DFT results

Experimentally, MnO2 (lambda, delithiated spinel, Fd-3m) has a highest zone-centre phonon of 640 cm⁻¹ (powder, ex situ Raman mapping). According to HSE06+D3, 1T-MnO₂ has a highest zone-centre vibrational wavenumber from HSE06, excluding the LO shift of 645 cm⁻¹, a fraction of the total IR intensity in the strongest line (HSE06) of 98 %, a HSE06 integrated intensity of the strongest infrared band of 3418 km/mol per formula unit, a total IR intensity per unit volume (HSE06) of 110.61 km/mol per Å³ and a frequency ω of the mode with the highest IR intensity at the HSE06 level of 463 cm⁻¹.
At the HSE level, LiMnCl₃ (space group No. 148) shows a highest zone-centre vibrational wavenumber from HSE06, excluding the LO shift of 263 cm⁻¹, a Raman scattering efficiency of the strongest peak above 50 cm⁻¹ (HSE06) of 21.4 10⁻⁹ per cm and steradian, a total Raman dS/dΩ (HSE06, non-LO modes with ω > 50 cm⁻¹) of 79.5 10⁻⁹ per cm and steradian and a fraction of the total integrated Raman intensity in the strongest peak (HSE06) of 27 %.
At the HSE level, RhSbS (space group No. 198) shows a highest zone-centre vibrational wavenumber from HSE06, excluding the LO shift of 361 cm⁻¹, an absolute Raman efficiency of the dominant line in the 150 to 450 cm⁻¹ window at the HSE06 level of 4312.5 10⁻⁹ per cm and steradian, a total Raman scattering efficiency in the 150–450 cm⁻¹ range (HSE06, LO modes excluded) of 10180.0 10⁻⁹ per cm and steradian, an integrated intensity of the strongest Raman peak between 150 and 450 cm⁻¹ relative to the whole spectrum (HSE06) of 34 % and a Raman shift of the strongest line from 150 to 450 cm⁻¹ calculated with HSE06 of 201 cm⁻¹.
According to HSE, chalcopyrite CuAlSe2 (space group I-42d) has a highest zone-centre vibrational wavenumber from HSE06, excluding the LO shift of 370 cm⁻¹, a HSE06 integrated intensity of the strongest infrared band of 387 km/mol per formula unit, a total IR intensity per unit volume (HSE06) of 11.16 km/mol per Å³ and a fraction of the total IR intensity in the strongest line (HSE06) of 40 %.
According to HSE, Mn2TiO4 (space group P4322) has a highest zone-centre vibrational wavenumber from HSE06, excluding the LO shift of 698 cm⁻¹, a HSE06 integrated intensity of the strongest infrared band of 1569 km/mol per formula unit, a total IR intensity per unit volume (HSE06) of 86.38 km/mol per Å³, a fraction of the total IR intensity in the strongest line (HSE06) of 22 % and a frequency ω of the mode with the highest IR intensity at the HSE06 level of 274 cm⁻¹.
At the HSE level, ZrNb₂O₇ (space group No. 205) shows a highest zone-centre vibrational wavenumber from HSE06, excluding the LO shift of 1010 cm⁻¹, a HSE06 integrated intensity of the strongest infrared band of 9099 km/mol per formula unit, a total IR intensity per unit volume (HSE06) of 85.68 km/mol per Å³, a fraction of the total IR intensity in the strongest line (HSE06) of 54 % and a frequency ω of the mode with the highest IR intensity at the HSE06 level of 722 cm⁻¹.
According to HSE, Ba4InTaO8 (space group Cmmm) has a highest zone-centre vibrational wavenumber from HSE06, excluding the LO shift of 800 cm⁻¹, a HSE06 integrated intensity of the strongest infrared band of 2761 km/mol per formula unit, a total IR intensity per unit volume (HSE06) of 54.50 km/mol per Å³, a fraction of the total IR intensity in the strongest line (HSE06) of 22 % and a frequency ω of the mode with the highest IR intensity at the HSE06 level of 319 cm⁻¹.
At the HSE06+D3 level, Ca₂P₂Se₆ (space group No. 148) shows a highest zone-centre vibrational wavenumber from HSE06, excluding the LO shift of 519 cm⁻¹, a fraction of the total IR intensity in the strongest line (HSE06) of 45 %, a HSE06 integrated intensity of the strongest infrared band of 402 km/mol per formula unit and a total IR intensity per unit volume (HSE06) of 7.08 km/mol per Å³.
At the HSE level, GdGaO3 (space group Pnma) shows a highest zone-centre vibrational wavenumber from HSE06, excluding the LO shift of 685 cm⁻¹, a Raman scattering efficiency of the strongest peak above 50 cm⁻¹ (HSE06) of 19.3 10⁻⁹ per cm and steradian, a total Raman dS/dΩ (HSE06, non-LO modes with ω > 50 cm⁻¹) of 146.7 10⁻⁹ per cm and steradian and a fraction of the total integrated Raman intensity in the strongest peak (HSE06) of 13 %.
According to HSE, AgS₂ (space group No. 205) has a highest zone-centre vibrational wavenumber from HSE06, excluding the LO shift of 575 cm⁻¹.
According to HSE, Ag₂NiMnO₄ (space group No. 10) has a highest zone-centre vibrational wavenumber from HSE06, excluding the LO shift of 666 cm⁻¹, a HSE06 integrated intensity of the strongest infrared band of 2215 km/mol per formula unit, a total IR intensity per unit volume (HSE06) of 56.35 km/mol per Å³, a fraction of the total IR intensity in the strongest line (HSE06) of 42 % and a frequency ω of the mode with the highest IR intensity at the HSE06 level of 419 cm⁻¹.
According to HSE, VSiO4 (space group I41/amd) has a highest zone-centre vibrational wavenumber from HSE06, excluding the LO shift of 1112 cm⁻¹, a Raman scattering efficiency of the strongest peak above 50 cm⁻¹ (HSE06) of 177.5 10⁻⁹ per cm and steradian, a total Raman dS/dΩ (HSE06, non-LO modes with ω > 50 cm⁻¹) of 873.2 10⁻⁹ per cm and steradian and a fraction of the total integrated Raman intensity in the strongest peak (HSE06) of 20 %.
At the HSE level, Ga₇AlSb₈ (space group No. 216) shows a highest zone-centre vibrational wavenumber from HSE06, excluding the LO shift of 322 cm⁻¹, a HSE06 integrated intensity of the strongest infrared band of 1519 km/mol per formula unit, a total IR intensity per unit volume (HSE06) of 4.32 km/mol per Å³, a fraction of the total IR intensity in the strongest line (HSE06) of 76 % and a frequency ω of the mode with the highest IR intensity at the HSE06 level of 223 cm⁻¹.
At the HSE06+D3 level, GeS (space group No. 36) shows a highest zone-centre vibrational wavenumber from HSE06, excluding the LO shift of 310 cm⁻¹, a fraction of the total IR intensity in the strongest line (HSE06) of 39 %, a HSE06 integrated intensity of the strongest infrared band of 418 km/mol per formula unit, a total IR intensity per unit volume (HSE06) of 25.00 km/mol per Å³ and a frequency ω of the mode with the highest IR intensity at the HSE06 level of 223 cm⁻¹.
At the HSE level, GdRuO4 (space group C2/c) shows a highest zone-centre vibrational wavenumber from HSE06, excluding the LO shift of 785 cm⁻¹, a Raman scattering efficiency of the strongest peak above 50 cm⁻¹ (HSE06) of 1546.4 10⁻⁹ per cm and steradian, a total Raman dS/dΩ (HSE06, non-LO modes with ω > 50 cm⁻¹) of 4432.5 10⁻⁹ per cm and steradian, a fraction of the total integrated Raman intensity in the strongest peak (HSE06) of 35 % and a wavenumber of the most intense Raman band calculated with HSE06 of 785 cm⁻¹.
At the HSE level, Gd₂O₂Se (space group No. 164) shows a highest zone-centre vibrational wavenumber from HSE06, excluding the LO shift of 444 cm⁻¹, a Raman scattering efficiency of the strongest peak above 50 cm⁻¹ (HSE06) of 125.4 10⁻⁹ per cm and steradian, a total Raman dS/dΩ (HSE06, non-LO modes with ω > 50 cm⁻¹) of 406.1 10⁻⁹ per cm and steradian and a fraction of the total integrated Raman intensity in the strongest peak (HSE06) of 31 %.
According to HSE, CaNiSi2O6 (space group C2/c) has a highest zone-centre vibrational wavenumber from HSE06, excluding the LO shift of 1052 cm⁻¹, a HSE06 integrated intensity of the strongest infrared band of 1079 km/mol per formula unit, a total IR intensity per unit volume (HSE06) of 64.00 km/mol per Å³ and a fraction of the total IR intensity in the strongest line (HSE06) of 15 %.
At the HSE06+D3 level, GaAl₂Te₃ (space group No. 12) shows a highest zone-centre vibrational wavenumber from HSE06, excluding the LO shift of 436 cm⁻¹, a fraction of the total IR intensity in the strongest line (HSE06) of 37 %, a HSE06 integrated intensity of the strongest infrared band of 372 km/mol per formula unit, a total IR intensity per unit volume (HSE06) of 5.78 km/mol per Å³ and a frequency ω of the mode with the highest IR intensity at the HSE06 level of 271 cm⁻¹.
At the HSE level, AgHg2GaS4 (space group I-42m) shows a highest zone-centre vibrational wavenumber from HSE06, excluding the LO shift of 336 cm⁻¹, an absolute Raman efficiency of the dominant line in the 150 to 450 cm⁻¹ window at the HSE06 level of 1287.7 10⁻⁹ per cm and steradian, a total Raman scattering efficiency in the 150–450 cm⁻¹ range (HSE06, LO modes excluded) of 2059.0 10⁻⁹ per cm and steradian, an integrated intensity of the strongest Raman peak between 150 and 450 cm⁻¹ relative to the whole spectrum (HSE06) of 30 % and a Raman shift of the strongest line from 150 to 450 cm⁻¹ calculated with HSE06 of 246 cm⁻¹.
At the HSE level, Li₂CaSiO₄ (space group No. 121) shows a highest zone-centre vibrational wavenumber from HSE06, excluding the LO shift of 895 cm⁻¹, a HSE06 integrated intensity of the strongest infrared band of 1509 km/mol per formula unit, a total IR intensity per unit volume (HSE06) of 58.65 km/mol per Å³, a fraction of the total IR intensity in the strongest line (HSE06) of 31 % and a frequency ω of the mode with the highest IR intensity at the HSE06 level of 895 cm⁻¹.
At the HSE level, Ag₂IrF₆ (space group No. 12) shows a highest zone-centre vibrational wavenumber from HSE06, excluding the LO shift of 614 cm⁻¹.
Experiment gives Na6MnCl8 (Fm-3m) a highest zone-centre phonon of 208 cm⁻¹ (powder, Raman). At the HSE level, Na6MnCl8 (space group Fm-3m) shows a highest zone-centre vibrational wavenumber from HSE06, excluding the LO shift of 221 cm⁻¹, a HSE06 integrated intensity of the strongest infrared band of 1602 km/mol per formula unit, a total IR intensity per unit volume (HSE06) of 5.49 km/mol per Å³, a fraction of the total IR intensity in the strongest line (HSE06) of 82 % and a frequency ω of the mode with the highest IR intensity at the HSE06 level of 162 cm⁻¹.
According to HSE, PbSiO4 (space group I-4) has a highest zone-centre vibrational wavenumber from HSE06, excluding the LO shift of 923 cm⁻¹, a HSE06 integrated intensity of the strongest infrared band of 2365 km/mol per formula unit, a total IR intensity per unit volume (HSE06) of 41.81 km/mol per Å³, a fraction of the total IR intensity in the strongest line (HSE06) of 51 % and a frequency ω of the mode with the highest IR intensity at the HSE06 level of 923 cm⁻¹.
At the HSE level, Na₆CaBr₈ (space group No. 225) shows a highest zone-centre vibrational wavenumber from HSE06, excluding the LO shift of 221 cm⁻¹, a HSE06 integrated intensity of the strongest infrared band of 1139 km/mol per formula unit, a total IR intensity per unit volume (HSE06) of 3.85 km/mol per Å³, a fraction of the total IR intensity in the strongest line (HSE06) of 68 % and a frequency ω of the mode with the highest IR intensity at the HSE06 level of 123 cm⁻¹.